Simulation summary

1. fluorite CdF2: revPBE (remark: without LO-TO splitting) maximum zone-center phonon frequency (no LO-TO splitting) 273 1/cm [observed: highest zone-centre phonon 315 cm⁻¹ (300 K, Raman scattering)]
2. CdGeSe2 in I4/mcm: DFT-LDA (remark: doubtful: it relaxed to a cell whose proportions differ from the given one's by over 8%) stiffness matrix element C11 -32.32 GPa, stiffness matrix element C12 95.17 GPa, stiffness matrix element C13 40.80 GPa, stiffness matrix element C33 99.66 GPa, stiffness matrix element C44 3.75 GPa
3. ScTeCl, sheet: r²SCAN+rVV10 ionization potential (IP) 7.26 eV
4. ordered Zr0.5Ti0.5S2 in P-4m2, pressurized to 16 GPa: r2SCAN meta-GGA calculated E_gap 0.24 eV
5. W2MoO9 in Cmmm: PET-OMAD-S (machine-learned potential) lowest zone-centre optic mode frequency (negative when imaginary) -305.2 1/cm
6. NaCuCl2 in R-3m, keeping the NaCuBr2 lattice: r2SCAN meta-GGA average nearest-neighbor distance 2.760 Å, mean distance between the chlorine site and the 6 closest atoms 2.820 Å
7. SnSi3C2Ge2 in Amm2, pressurized to 6 GPa: PBE+D3 D(E) averaged from about 0.2 eV below to about 0.2 eV above E_F 0.193 states/eV per atom
8. Sr2GaSbO6 in P4/mcc: DFT (PBEsol) crystal density 6.234 g/cm3, average nearest-neighbor distance 2.099 Å, unit-cell parameter a 5.550 Å, cell length c 8.004 Å [observed: Sr2GaSbO6 (tetragonal, I4/m): density 6.22 g/cm³]
9. KNbS3 in R3m: DFT (PBE) m_e* 0.44 m₀
10. Ge2Sc2Te5 in P-3m1, uniaxial [0001] strain of +0.75%: B3LYP calculated E_gap 1.54 eV
11. Mn4PtHg in Pmc21: DFT (PBE) total magnetic moment per atom 0.00 μB per atom
12. rock-salt BaS in Fm-3m, pressurized to 2 GPa: GW (G0W0@LDA) calculated E_g^dir 3.682 eV [observed: BaS (NaCl structure, Fm-3m) at ambient pressure: smallest direct gap 3.94 eV (2 K, at X)]
13. Ni3CuAl4 in R-3m, -1% isotropic strain within the (0001) plane: EAM (force field) strain energy 1.582 meV per atom, mean in-plane stress (negative in compression) -1.954 GPa
14. Cd5SSe4 in R3m, +1% biaxial strain in the (001) plane: HSE06 hybrid DFT calculated E_g^dir 1.600 eV
15. TiSiC2 in R3m, -1% isotropic strain within the (0001) plane: PET-MAD-S 1.6+D3(BJ) (machine-learned potential) strain energy 3.238 meV per atom, mean in-plane stress (negative in compression) -4.519 GPa
16. ordered ZnS0.5Te0.5 in P3m1, shear strain of +1.12% between the [1-100] and [11-20] directions: PET-OMAD-S (machine-learned potential) strain energy 0.241 meV per atom, shear stress component 0.298 GPa